{"compound": "Cs₂BiOF₅", "space_group": "I4mm", "method": "DFT-LDA", "volume [Å³/atom]": 20.5}
{"compound": "Pb₂SiGe₂", "space_group": "Cm", "method": "PET-OMat-S (machine-learned potential)", "shear modulus (Hill average) [GPa]": 16.54, "Young's modulus (Hill average) [GPa]": 43.75, "Poisson's ratio (Hill average)": 0.322, "longitudinal speed of sound in a polycrystal [km/s]": 3.103, "transverse speed of sound in a polycrystal [km/s]": 1.589, "elastic Debye temperature [K]": 170.9}
{"compound": "V₃S₂", "space_group": "I4/mmm", "system": "at 6 gigapascals", "method": "rVV10", "density of states within about 0.2 eV of the Fermi level [states/eV per atom]": 0.705}
{"compound": "MgCd7SSe7", "space_group": "P3m1", "system": "-0.5% biaxial strain in the (0001) plane", "method": "DFT (PBEsol)", "volume [Å³/atom]": 27.3}
{"compound": "AgCuZnSiSe₄", "space_group": "I4̄", "method": "PET-OMat-S (machine-learned potential)", "elastic constant C44 [GPa]": 29.56, "Poisson's ratio (Hill average)": 0.330, "longitudinal speed of sound in a polycrystal [km/s]": 4.066, "transverse speed of sound in a polycrystal [km/s]": 2.049, "elastic Debye temperature [K]": 239.3}
{"compound": "BaBi", "space_group": "P6̄m2", "method": "PET-OMAD-S (machine-learned potential)", "volume [Å³/atom]": 43.8}
{"compound": "cinnabar (HgS)", "system": "+0.8% (112̄0) biaxial strain", "method": "rVV10", "lowest optical phonon at the zone centre (negative if imaginary) [cm⁻¹]": 34.63}
{"compound": "NiCu3", "space_group": "I4/mmm", "method": "DFT (PBEsol)", "formation energy [eV/atom]": 0.01}
{"compound": "CaPtGa", "space_group": "P6₃/mmc", "method": "vdW-DF2", "formation energy [eV/atom]": -0.98}
{"compound": "Zr₂TiZn", "space_group": "P4₂/mmc", "method": "r2SCAN meta-GGA", "volume [Å³/atom]": 19.2}
{"compound": "rhombohedral S", "space_group": "R3̄", "method": "r2SCAN+D3(BJ)", "lowest optical phonon at the zone centre (negative if imaginary) [cm⁻¹]": 91.31}
{"compound": "GeSb₂Se₄", "space_group": "R3̄m", "system": "-1.5% [0001] uniaxial strain", "method": "HSE06 hybrid DFT", "calculated band gap [eV]": 0.32}
{"compound": "NaScOsH₆", "space_group": "F4̄3m", "method": "r2SCAN meta-GGA", "density [g/cm³]": 5.662, "mean distance to the nearest neighbour [Å]": 1.854, "lattice constant a [Å]": 6.768, "mean distance from the Sc site to its 12 nearest neighbours [Å]": 2.393}
{"compound": "CaSc2Ir3", "space_group": "P4/mmm", "method": "HSE12s", "calculated band gap [eV]": 0.00}
{"compound": "scheelite-type YVO₄", "method": "GW (G₀W₀@r2SCAN)", "calculated band gap [eV]": 4.74, "experimental value": "YVO4 (I41/amd): band gap 3.7 eV (host lattice of activated phosphor)"}
{"compound": "CrPt₃", "space_group": "Pm3̄m", "system": "with the lattice vectors of CrAu₃", "method": "SevenNet-l3i5 (machine-learned potential)", "lowest optical phonon at the zone centre (negative if imaginary) [cm⁻¹]": 71.87}
{"compound": "Au₅SiSb", "space_group": "P4/mmm", "method": "HSE06 hybrid DFT", "remark": "doubtful: it includes the strain energy of another functional's geometry", "formation energy [eV/atom]": 0.05}
{"compound": "MgHf₂Pt₂", "space_group": "Immm", "method": "r2SCAN meta-GGA", "phonon-limited resistivity at 300 K [μΩ cm]": 36.0}
{"compound": "Ag₅AuCu₂", "space_group": "I4/mmm", "method": "EAM (force field)", "volume [Å³/atom]": 15.9}
{"compound": "YAgSe₂", "space_group": "C2/m", "system": "-0.5% (010) biaxial strain", "method": "HSE12", "calculated band gap [eV]": 2.92}
{"compound": "NbSn₂", "space_group": "I4/mcm", "method": "HSE06 hybrid DFT", "calculated band gap [eV]": 0.00, "experimental value": "NbSn2 (Fddd): band gap 0 eV (a metal, no gap)"}
{"compound": "Al2S2Se", "space_group": "I41md", "method": "DFT (PBEsol)", "hole mass (harmonic mean over directions) [m_e]": 1.836, "shear modulus (Hill average) [GPa]": 19.57, "Young's modulus (Hill average) [GPa]": 47.94, "elastic constant C11 [GPa]": 70.22, "elastic constant C12 [GPa]": 10.19, "elastic constant C13 [GPa]": 13.26}
{"compound": "AlBN₂", "space_group": "R3m", "method": "GW (G₀W₀@PBEsol)", "calculated smallest direct gap [eV]": 5.166}
{"compound": "Zr4CN3", "space_group": "I4/mmm", "method": "HSE06 hybrid DFT", "formation energy [eV/atom]": -1.69}
{"compound": "ZrSn2Se6", "space_group": "C2/m", "method": "r2SCAN+rVV10", "lattice constant a [Å]": 14.04, "lattice constant b [Å]": 3.808, "lattice constant c [Å]": 9.226, "density [g/cm³]": 5.611, "mean distance to the nearest neighbour [Å]": 2.697, "β of the conventional cell [°]": 105.7}
{"compound": "ordered PtSe₀.₅S₀.₅", "space_group": "Fmmm", "system": "-1.5% [100] uniaxial strain", "method": "OFR2", "volume [Å³/atom]": 19.8}
{"compound": "BaCaSbF", "space_group": "P4/nmm", "system": "on the lattice of BaCaAsF", "method": "BEEF-vdW", "lowest optical phonon at the zone centre (negative if imaginary) [cm⁻¹]": 59.15}
{"compound": "Sc2Ni2Si", "space_group": "Immm", "system": "-2.25% biaxial strain in the (001) plane", "method": "SevenNet-l3i5 (machine-learned potential)", "lowest optical phonon at the zone centre (negative if imaginary) [cm⁻¹]": 125.7}
{"compound": "GeSi5", "space_group": "I-4m2", "method": "HISS", "calculated smallest direct gap [eV]": 1.456}
{"compound": "TaNiRhZn", "space_group": "I4̄m2", "system": "with the lattice vectors of TaIrRhZn", "method": "r2SCAN meta-GGA", "remark": "doubtful", "Drude plasma energy (mean over directions) [eV]": 2.518, "Drude plasma energy (in the basal plane) [eV]": 2.296, "resistivity times mean free path, ρλ (mean over directions) [10⁻¹⁶ Ω m²]": 22.71}
{"compound": "YZn3", "space_group": "Pm-3m", "method": "DFT (PBEsol)", "formation energy [eV/atom]": -0.20, "experimental value": "YZn3 (Pnma): formation enthalpy -160 kJ/mol (give or take 0.02, extrapolated from higher temperatures, at 298 K, from the vapour pressure of zinc)"}
{"compound": "Sn₅Si₇", "space_group": "Cm", "method": "SG4", "density of states within about 0.4 eV of the Fermi level [states/eV per atom]": 0.149}